Computed values

We ran r2SCAN on Ba3Ca2Au2 (C2/m) and found that its mean atomic volume is 40.2 Å³/atom.
When Li<sub>4</sub>CaB<sub>10</sub>O<sub>16</sub>(OH)<sub>4</sub> (Pnc2) is calculated with r2SCAN, the mean atomic volume is 8.7 Å³/atom.
We ran r2SCAN on Pu2C3-type Yb<sub>2</sub>C<sub>3</sub> and found that its mean atomic volume is 13.6 Å³/atom.
We ran r2SCAN+rVV10 on K<sub>2</sub>PaNpSe<sub>4</sub> (P2/m) and found that its mean atomic volume is 29.5 Å³/atom.
We ran r2SCAN on PuWN3 (R3c) and found that its mean atomic volume is 12.5 Å³/atom.
We ran r2SCAN on Ba2CeO4 (I4/mmm) and found that its mean atomic volume is 19.0 Å³/atom.
When ZnInF<sub>5</sub> (C2/c) is calculated with r2SCAN, the mean atomic volume is 13.9 Å³/atom.
We ran r2SCAN+rVV10 on Ba<sub>3</sub>In<sub>2</sub>Sb<sub>4</sub> (Pnnm) and found that its mean atomic volume is 37.7 Å³/atom.
We ran r2SCAN on PdAu4 (C2/m) and found that its mean atomic volume is 17.1 Å³/atom.
When La<sub>2</sub>Ir<sub>4</sub>CuP<sub>3</sub> (P-4m2) is calculated with r2SCAN, the mean atomic volume is 17.0 Å³/atom.
When Sc<sub>2</sub>As (P4/nmm) is calculated with r2SCAN, the mean atomic volume is 19.9 Å³/atom.
When C<sub>29</sub>H<sub>35</sub>NO<sub>6</sub> (P1) is calculated with r2SCAN+rVV10, the mean atomic volume is 8.9 Å³/atom.
When Pu<sub>2</sub>Rh<sub>2</sub>In (P4/mbm) is calculated with r2SCAN, the mean atomic volume is 21.3 Å³/atom.
We ran r2SCAN on Hf<sub>3</sub>Rh<sub>4</sub> (R-3) and found that its mean atomic volume is 16.6 Å³/atom.
We ran r2SCAN+rVV10 on GaNb<sub>2</sub>Te<sub>4</sub> (P2<sub>1</sub>/c) and found that its mean atomic volume is 26.4 Å³/atom.
When Ac<sub>2</sub>NiRhO<sub>6</sub> (P2<sub>1</sub>/c) is calculated with r2SCAN+U, the mean atomic volume is 12.8 Å³/atom.
We ran r2SCAN on Y<sub>2</sub>Ti<sub>2</sub>O<sub>7</sub> (P2<sub>1</sub>) and found that its mean atomic volume is 11.7 Å³/atom. Experiment gives Y2Ti2O7 (Fd-3m) a volume of 11.70 Å³/atom (293 K, diffraction).
When HfNb<sub>3</sub>(PO<sub>4</sub>)<sub>6</sub> (R3) is calculated with r2SCAN, the mean atomic volume is 14.6 Å³/atom.
When ZrCo<sub>4</sub>Ni (F-43m) is calculated with r2SCAN, the mean atomic volume is 12.6 Å³/atom.
We ran r2SCAN+rVV10 on C22H13ClN2 (P-1) and found that its mean atomic volume is 10.2 Å³/atom.
We ran r2SCAN on Sr<sub>3</sub>Pd<sub>4</sub>Sn<sub>4</sub> (C2/m) and found that its mean atomic volume is 25.9 Å³/atom.
When K<sub>2</sub>LiUBr<sub>6</sub> (Fm-3m) is calculated with r2SCAN+U, the mean atomic volume is 34.6 Å³/atom.
We ran r2SCAN+rVV10 on ReH<sub>2</sub>Cl<sub>6</sub> (C2/c) and found that its mean atomic volume is 21.9 Å³/atom.
We ran r2SCAN on CoPtZnAl (F-43m) and found that its mean atomic volume is 13.2 Å³/atom.